Calculated properties

intermetallic Co3Ni in P63/mmc / PBEsol+DMFT / theoretical band gap 0.00 eV
ScBi3Sb2Te9 in P3m1, -0.5% uniaxial strain along [11-20] / rev-vdW-DF2 / theoretical band gap 0.31 eV
BSiAsN4 in R3 / DFT-HSE06 / theoretical band gap 5.41 eV
Mg3HgZn3O7 (magnesium mercury zinc oxide) in R3m / MS1 / theoretical band gap 0.27 eV
ZrSnPtSe6 (zirconium tin platinum selenide) in P3m1 / rSCAN / theoretical band gap 0.29 eV
Ti4InAs3 in P63/mmc, +1% biaxial strain in the (11-20) plane / DFT-r2SCAN / theoretical band gap 0.00 eV
intermetallic ScNb4Fe5 in P4/mmm, +1.2% uniaxial strain along [100] / PBEsol+DMFT / theoretical band gap 0.00 eV
Ge6SSe3Te2 in P3m1, +3% biaxial strain in the (0001) plane, other dimensions held / DFT-r2SCAN / theoretical band gap 0.79 eV
Ti5VSn2O2 (titanium vanadium tin oxide) in Amm2 / DFT-r2SCAN / theoretical band gap 0.00 eV
Mg2Zn2S3Te in Pmmm / DFT-HSE06 / theoretical band gap 0.00 eV
Ge2S3Te, nanosheet, +1.6% biaxial strain in its plane / HSE12s / theoretical band gap 0.00 eV
Pd3Ni7 in C2/m / HSE03 / theoretical band gap 0.00 eV
AuS in P21/c / r²SCAN+rVV10 / theoretical band gap 0.45 eV
TaSi3C4 in Amm2, at 12 GPa / DFT (LDA) / theoretical band gap 0.00 eV
Hf2SnS6 (hafnium tin sulfide) in P-3m1 / DFT-HSE06 / theoretical band gap 1.88 eV
rhombohedral Lu6UO12 / HISS / theoretical band gap 4.51 eV
CuTlTe2 in I-42d, +1.12% shear strain between [100] and [001] / DFT-r2SCAN / theoretical band gap 0.00 eV; vs experimental value: unstrained CuTlTe2 (phase not stated): band gap 0.9 eV
ZrS3 (zirconium sulfide) in Cmcm, at 3 GPa / rev-vdW-DF2 / theoretical band gap 0.73 eV; vs experimental value: ZrS3 (P21/m) at ambient pressure: band gap 2.0 eV (roughly, at an unstated temperature)
SrRuAl2 in Cmcm / M06-SX / theoretical band gap 0.00 eV
LiMnBi in P4/nmm, on the lattice of LiMnSb / DFT-HSE06 / theoretical band gap 0.00 eV
YGaBr6 (yttrium gallium bromide) in Fm-3m / revPBE0 / theoretical band gap 2.66 eV
Au2InAlSSe3 in P1 / optB86b-vdW+U / theoretical band gap 1.57 eV
TaMoN2 (tantalum molybdenum nitride) in P-6m2 / DFT-r2SCAN / theoretical band gap 0.00 eV
2H-ZnS, started as wurtzite / DFT (LDA) / theoretical band gap 1.95 eV; vs experimental value: band gap 3.91 eV (2H, 2 K, gap at Gamma)